DFT results

PET-OMat-S (machine-learned potential) gives scheelite-type YVO₄ (-2% uniaxial strain along [001]) a volume of 12.1 Å³/atom. Measurements on unstrained YVO4 (I41/amd) find a volume of 13.28 Å³/atom (diffraction).